orthorhombic LuYSc2O6 [#44]
functional: DFT (PBEsol)
remark: without LO-TO splitting
highest zone-center phonon: 694 cm⁻¹

MnPtGeSi [P21]
functional: DFT (PBE)
remark: doubtful
mean distance to the nearest neighbour: 2.393 Å

monoclinic InScAl2O6 [#14]
functional: DFT (PBE)
theoretical band gap: 1.94 eV

MgCdZn4O6 [Cm]
functional: RPBE
remark: doubtful: it includes the strain energy of another functional's geometry
formation energy: -1.58 eV per atom

cubic perovskite lanthanum scandate [#221]
functional: DFT (PBE)
theoretical smallest direct gap: 2.819 eV
measured: LaScO3 (Pnma): band gap 6.0 eV (onset of optical conductivity)

hexagonal Ru3Co [#187], (0001)-plane biaxial strain: -1%
functional: DFT (PBEsol)
theoretical band gap: 0.00 eV

orthorhombic GeSi2O6 [#21], (001)-plane biaxial strain: -1.2%
functional: DFT (r2SCAN)
theoretical band gap: 5.25 eV

Cs2NaInF6 double perovskite
functional: DFT (LDA)
shear modulus (Hill average): 27.83 GPa
Young's modulus (Hill average): 71.15 GPa
elastic constant C11: 97.78 GPa
elastic constant C12: 31.36 GPa
elastic constant C44: 24.73 GPa

α-cobalt [#194], P = 15 GPa
functional: PET-OMat-S (machine-learned potential)
lowest optical phonon at the zone centre (negative if imaginary): 226.8 cm⁻¹

NiVSbO6 [Cc]
functional: r²SCAN+rVV10
remark: not the ground state; doubtful: it includes the strain energy of another functional's geometry
formation energy: -1.72 eV per atom

AuBr [F-43m]
functional: DFT (r2SCAN)
volume: 29.5 Å³ per atom
measured: AuBr (I41/amd): volume 27.85 Å³/atom (diffraction)

KCoF3 [P4/mmm], -0.8% uniaxial strain along [110]
functional: DFT (PBEsol)
largest spin moment on one atom: 2.515 μB
energy relative to the unstrained cell: 0.288 meV/atom
uniaxial stress, positive in tension: -0.715 GPa
measured: unstrained KCoF3 (P4/mmm): ordered moment 3.33 μB (powder, for Co, neutron diffraction)

rhombohedral ScInN2 [#166], (10-10)-plane biaxial strain: +3%
functional: DFT (PBE)
energy relative to the unstrained cell: 23.16 meV/atom
mean in-plane stress, positive in tension: 9.296 GPa

Ba2Ca2MnF10 [C2/m]
functional: PBE+U
magnetic moment: 0.00 μB per atom

rhombohedral Al3GaO6 [#148], (0001)-plane biaxial strain: +2%
functional: DFT (LDA)
theoretical smallest direct gap: 4.378 eV
measured: Al3GaO6 (alloy, R-3c): band gap 7.88 eV (film, XPS energy-loss onset)

pyrite-type germanium dioxide, P = 12 GPa
functional: CHGNet 0.3.0+D3(BJ) (machine-learned potential)
lowest optical phonon at the zone centre (negative if imaginary): 102.5 cm⁻¹

monoclinic Sc4AlInN6 [#12], -0.5% axial strain in the [010] direction
functional: PET-OMAD-S (machine-learned potential)
energy relative to the unstrained cell: 0.329 meV/atom
uniaxial stress, positive in tension: -1.869 GPa

monoclinic YW2VO8 [#13]
functional: DFT (r2SCAN)
magnetic moment: 0.33 μB per atom

CaLi2 [I4/mmm]
functional: DFT (LDA)
volume: 25.5 Å³ per atom
measured: CaLi2 (Fd-3m): volume 28.94 Å³/atom (diffraction)

hexagonal Sc2In [#194]
functional: DFT (r2SCAN)
volume: 23.1 Å³ per atom

hexagonal lanthanum oxide [#164], under biaxial strain of +2.25% in the (0001) plane, other dimensions fixed
functional: PBE+D3(BJ)
energy relative to the unstrained cell: 16.27 meV/atom
mean in-plane stress, positive in tension: 6.616 GPa

tetragonal Sr3CuFe2O6 [#123], (001)-plane biaxial strain: -0.8%
functional: PET-OMat-S (machine-learned potential)
energy relative to the unstrained cell: 1.486 meV/atom
mean in-plane stress, positive in tension: -2.106 GPa

half-Heusler HfNiSi
functional: PW91
electron effective mass: 0.65 electron masses

Y4MnFe3Si4 [P-4m2]
functional: PET-OMat-S (machine-learned potential)
shear modulus (Hill average): 48.83 GPa
Young's modulus (Hill average): 122.5 GPa
elastic constant C11: 167.7 GPa
elastic constant C12: 49.70 GPa
elastic constant C13: 60.83 GPa
elastic constant C33: 93.19 GPa

trigonal B4N3Sb [#156]
functional: DFT (LDA)
density of states within about 0.2 eV of the Fermi level: 0.118 states/eV per atom

RuRh [Pm-3m]
functional: DFT (PBE)
density: 11.74 g/cm³
mean distance to the nearest neighbour: 2.656 Å
lattice constant a: 3.067 Å
shortest distance from Rh to another atom: 2.656 Å

orthorhombic FeCo7 [#35], +2% axial strain in the [010] direction
functional: DFT (PBE)
longest distance from Co to its first shell of neighbours: 2.560 Å
mean transverse strain: -0.413 %

orthorhombic WMnO4 [#65]
functional: SevenNet-0 (machine-learned potential)
shear modulus (Hill average): 47.82 GPa
Young's modulus (Hill average): 126.7 GPa

BaAlSn [P-6m2], on the lattice of BaAlGe
functional: DFT (r2SCAN)
remark: without LO-TO splitting
highest zone-center phonon: 405 cm⁻¹

rhombohedral LiAlTe2 (lithium aluminum telluride) [#166]
functional: PET-OMat-S (machine-learned potential)
remark: without LO-TO splitting
highest zone-center phonon: 326 cm⁻¹

rhombohedral ZrSi4N5 [#166]
functional: MACE-MPA-0 (machine-learned potential)
elastic constant C11: 140.2 GPa
elastic constant C12: 248.8 GPa
elastic constant C13: 20.09 GPa
elastic constant C33: 99.74 GPa
elastic constant C44: -2.44 GPa

orthorhombic Ag5CuSn2 [#25]
functional: PBE+D3
density of states within about 0.2 eV of the Fermi level: 0.286 states/eV per atom